At the vdW-DF-C09 level, GaInLu2O6 (space group P-3m1) (with the lattice vectors of Sc2InGaO6) shows a harmonic average of the effective mass of holes over crystal directions of 0.642 m_e.
According to DFT (PBE), 8H-zinc sulfide (space group P63mc) ((0001) in-plane biaxial strain of -1.6%) has a harmonic average of the effective mass of holes over crystal directions of 0.424 m_e, an E_strain of 5.341 meV atom⁻¹ and an avg. in-plane stress (+ = tension) of -2.478 GPa. In the lab, unstrained ZnS (phase not stated) shows a hole mass of 0.58 m_e (300 K, zincblende and wurtzite not distinguished).
According to DFT (PBEsol), ScInGa2Se6 (space group P-3m1) has a frequency of the lowest Γ-point optical mode (negative values denote imaginary frequencies) of 19.28 cm⁻¹.
At the DFT (PBEsol) level, Al3CuNiPt (space group P3m1) (with the lattice vectors of CoNiCuAl3) shows a c-axis resistivity–mean free path product of 17.89 10⁻¹⁶ Ω m².
According to PET-OMAD-S (machine-learned potential), LuNbO4 (space group I41/amd) has a frequency of the lowest Γ-point optical mode (negative values denote imaginary frequencies) of -68.03 cm⁻¹.
At the PBE0@PBE level, cubic vacancy-ordered double perovskite rubidium hexaiodotellurate shows a computed minimum direct energy gap of 2.868 eV.
According to rSCAN, Cr4Nb4CN3 (space group Amm2) ([100]–[010] shear strain: +4.5%) has a computed E_g of 0.00 eV.
At the DFT (PBE) level, rhombohedral BiFeO3 (space group R3c) (+1.6% uniaxial strain along [0001], other dimensions held) (remark: not the ground state) shows a magnetization M of 0.80 μB per atom. When BiFeO3 (perovskite) is measured, the saturation moment per atom is 0.01 μB (in a saturating field, 5 K, weak ferromagnetism of canted antiferromagnet, epitaxial film, SQUID magnetometry).
According to DFT (PBEsol), Ni5Pd4Fe2Mn (space group P4mm) ((110) in-plane biaxial strain of -2.4%) has a magnetization M of 1.17 μB per atom.
At the r²SCAN+D3(BJ) level, In4SeS3 (space group P1) shows a length of lattice vector a of 6.045 angstrom, a cell parameter along the b axis of 6.054 angstrom, a lattice parameter c of 6.122 angstrom, a theoretical density of 5.359 g/cm3, a nearest-neighbor distance averaged over all atoms of 2.569 angstrom and a shortest Se–neighbor distance in the first coordination shell of 2.659 angstrom.
According to DFT (PBEsol), SnNa2CAsO7 (space group P21/m) has a density of states N(E) averaged over approximately E_F ± 0.4 eV of 0.151 states/eV per atom.
According to PW91, Al2InAs3 (space group P3m1) has a computed E_g of 0.82 eV.
At the PET-OMat-S (machine-learned potential) level, Zn4MgS5 (space group R3m) ((0001) in-plane biaxial strain of -1.5%) shows a V/N of 20.3 A^3/atom.
At the SevenNet-l3i5 (machine-learned potential) level, Al2AsSb (space group R3m) shows a G_Hill of 22.85 GPa, a VRH-averaged elastic modulus E of 60.40 GPa, an elastic stiffness c11 of 86.10 GPa, an elastic stiffness c12 of 38.02 GPa, an elastic stiffness c13 of 39.99 GPa and an elastic stiffness c33 of 100.6 GPa.
At the DFT (PBEsol) level, Co3NiSi8 (space group Pmmm) shows a ΔH_f of -0.58 eV/atom.
According to revPBE+D3(BJ), hcp lanthanum (space group P63/mmc) ((0001) in-plane biaxial strain of +1.6%) has a V/N of 37.3 A^3/atom. As measured, unstrained La (Fm-3m) has a volume of 37.30 Å³/atom (diffraction).
According to DFT (PBEsol), NbTiO4 (space group Cmmm) has a ΔH_f of -2.89 eV/atom.
At the DFT (PBEsol) level, AlGaNSb (space group Pmm2) shows a length of lattice vector a of 3.136 angstrom, a cell parameter along the b axis of 4.033 angstrom, a lattice parameter c of 5.820 angstrom, a theoretical density of 5.243 g/cm3 and a nearest-neighbor distance averaged over all atoms of 2.133 angstrom.
According to DFT (PBE), GeSi2C3 (space group P3m1) has a density of states N(E) averaged over approximately E_F ± 0.2 eV of 0.232 states/eV per atom.
At the DFT (PBE) level, TiHfPb2O6 (space group P4/mmm) (input structure in space group P4/mmm) shows a ΔH_f of -2.39 eV/atom.
At the DFT-LDA level, NiPtMn6N2 (space group P4/mmm) ((001) in-plane biaxial strain of +2.4%) shows a density of states N(E) averaged over approximately E_F ± 0.2 eV of 1.236 states/eV per atom and an avg. in-plane stress (+ = tension) of 16.08 GPa.
At the PBEsol+D3 level, Cd2SSe (space group P4/mmm) (remark: without LO-TO splitting) shows a highest phonon wavenumber at q = 0 (without LO–TO splitting) of 221 cm⁻¹.
According to optB88-vdW, Cu3Ir (space group Cmmm) (at 4 GPa) has a density of states N(E) averaged over approximately E_F ± 0.2 eV of 0.543 states/eV per atom and an average electron speed at the Fermi level of 5.319 10⁵ m/s.
At the DFT (PBE) level, rutile hafnium oxide shows an electron band mass of 0.74 m_e.